{"formula": "VNbO4", "sg": "Imm2", "case": "(100) surface, 7.9 Å film", "xc": "r²SCAN", "IP [eV]": 4.41}
{"formula": "Co1 Mn1 Ni1 Pd1", "sg": "Pmm2", "case": "(110)-oriented surface, 8.5 Å film", "xc": "PBEsol", "average DOS within approximately ±0.2 eV of the Fermi level [states/eV per atom]": 0.977, "DOS spin polarization near EF [%]": -52.60, "maximum local spin moment [μ_B]": 3.744}
{"formula": "lonsdaleite silicon", "case": "(10-10)-oriented surface, 10.0 Å film, hydrogen-capped", "xc": "PBE", "CBM depth below vacuum [eV]": 3.76}
{"formula": "Ge2 Hf1 Si2 Ti1", "sg": "F222", "case": "(110)-oriented surface, 4.4 Å film", "xc": "r²SCAN", "remark": "doubtful: it includes the strain energy of another functional's geometry", "surface energy σ [J m⁻²]": 1.17}
{"formula": "Si3C2Sn", "sg": "P3m1", "case": "(11-20) surface, 7.0 Å film", "xc": "PBE", "surface energy σ [J m⁻²]": 0.63}
{"formula": "Mg4AsCl5", "sg": "P31m", "case": "Br substituting for Cl (site 2 of 2), 1 in 15", "xc": "PBEsol", "unit cell dimension a [Å]": 7.534, "c lattice constant [Å]": 5.137, "average bond length at the dopant site (3 nearest neighbors) [Å]": 2.603, "atomic volume change ΔΩ/Ω0 [%]": 1.449}
{"formula": "2H-WS2", "sg": "P63/mmc", "case": "Ga substituting for W, under +4.5% of biaxial strain in the (0001) plane, 1 in 8", "xc": "HSE06", "remark": "doubtful", "theoretical maximum bandgap in the neighbourhood of the Fermi energy [eV]": 0.212, "net spin magnetic moment per cell [μ_B]": 0.500, "maximum local spin moment [μ_B]": 0.128, "measured": "undoped WS2 (2H, P63/mmc): band gap = 1.35 eV"}
{"formula": "Hg2 S5 Zn3", "sg": "R3m", "xc": "rev-vdW-DF2", "remark": "doubtful: it includes the strain energy of another functional's geometry", "ΔHf [eV atom⁻¹]": -0.60}
{"formula": "c-boron nitride", "case": "(110)-oriented surface, 6.4 Å film", "xc": "revTPSS", "CBM depth below vacuum [eV]": 4.28, "measured": "BN (cubic, F-43m): electron affinity = -0.3 eV"}
{"formula": "V10B4PbSi", "sg": "I422", "xc": "LDA", "average DOS within approximately ±0.4 eV of the Fermi level [states/eV per atom]": 0.526}
{"formula": "Bi1 In2", "sg": "P63/mmc", "case": "neutral V_In (11-fold site), 36-atom cell", "xc": "LDA", "average DOS within approximately ±0.4 eV of the Fermi level [states/eV per atom]": 0.461}
{"formula": "strontianite (strontium carbonate)", "case": "(001)-oriented surface, 4.3 Å film", "xc": "PBE+D3", "remark": "doubtful: it includes the strain energy of another functional's geometry", "surface energy σ [J m⁻²]": 0.82}
{"formula": "In2 Se1 Te1", "sg": "R3m", "case": "ultrathin sheet, 3 layers", "xc": "PBEsol+D3(BJ)", "theoretical Eg^dir [eV]": 0.579}
{"formula": "Co1 Cu1", "sg": "R-3m", "case": "(11-20)-oriented surface, 4.9 Å film", "xc": "PBEsol", "surface energy σ [J m⁻²]": 2.32}
{"formula": "InGaP2", "sg": "Pmn21", "case": "(100) surface, 8.0 Å film", "xc": "PBEsol", "IP [eV]": 5.46}
{"formula": "Mo1 O6 W1", "sg": "Pm", "case": "ultrathin sheet, 1 layer", "xc": "rVV10", "remark": "doubtful", "CBM depth below vacuum [eV]": 7.59}
{"formula": "Cd1 Mg1 O6 Sn2", "sg": "R3", "xc": "PBEsol", "C13 [GPa]": 84.44, "C33 [GPa]": 186.6, "C44 [GPa]": 48.89}
{"formula": "LiSc2Ga2", "sg": "P4/mbm", "case": "(100) surface, 6.9 Å film", "xc": "rev-vdW-DF2", "E_vac − EF [eV]": 3.57}
{"formula": "ferrous iodide", "sg": "P-3m1", "case": "Sb_Fe, 1 in 8", "xc": "rev-vdW-DF2", "average DOS within approximately ±0.4 eV of the Fermi level [states/eV per atom]": 0.907, "DOS spin polarization near EF [%]": -10.24, "net spin magnetic moment per cell [μ_B]": 4.476, "maximum local spin moment [μ_B]": 3.335}
{"formula": "Al1 Rh3", "sg": "P63/mmc", "case": "neutral Al_Rh, 24-atom cell, Rh-rich", "xc": "PBEsol", "defect formation enthalpy ΔHf [eV]": 0.60}
{"formula": "Cr1 Mo1 N4 W2", "sg": "P3m1", "case": "neutral V_Mo, 32-atom cell, from the pure elements", "xc": "LAK", "remark": "doubtful: it includes the strain energy of another functional's geometry", "defect formation enthalpy ΔHf [eV]": -1.95}
{"formula": "SnSe2", "case": "sheet", "xc": "HSEsol", "CBM depth below vacuum [eV]": 5.12}
{"formula": "Ag2 Li1", "sg": "P2/m", "case": "(001)-oriented surface, 20.2 Å film", "xc": "r²SCAN", "surface energy σ [J m⁻²]": 0.85}
{"formula": "Ag2CO3", "sg": "P21/m", "case": "(001) surface, 9.8 Å film", "xc": "PET-OMat-S (machine-learned potential)", "surface energy σ [J m⁻²]": 0.28}